At the PET-OMAD-S (machine-learned potential) level, C5Ta3W2 (I4/mmm, tetragonal) (+0.8% biaxial strain in the (001) plane) shows an atomic volume of 10.8 Å^3/atom.
According to rev-vdW-DF2, BN (P-6m2) has an atomic volume of 8.9 Å^3/atom. When BN (F-43m) is measured, the volume is 5.91 Å³/atom (diffraction).
According to DFT-r2SCAN, ordered InP0.5As0.5 (R3m, rhombohedral) has an atomic volume of 27.1 Å^3/atom.
At the PBEsol+D3(BJ) level, Be3CdS2Te2 (R3m, rhombohedral) shows an atomic volume of 20.1 Å^3/atom.
According to TPSS, AlBa2O6Os (Fm-3m, cubic) (remark: not the ground state) has an atomic volume of 12.5 Å^3/atom.
According to PET-OMAD-S (machine-learned potential), Br3CsCu2 (Cmcm, orthorhombic) (at 3 GPa) has an atomic volume of 24.5 Å^3/atom. Measurements on Br3CsCu2 (Cmcm) at ambient pressure find a volume of 29.52 Å³/atom (diffraction).
According to optB88-vdW, WTeMo2O12 (Cm) (-1% biaxial strain in the (001) plane) has an atomic volume of 14.2 Å^3/atom.
At the DFT-PBE level, ordered Ge0.5Si0.5O2 (I-4m2, tetragonal) shows an atomic volume of 9.9 Å^3/atom.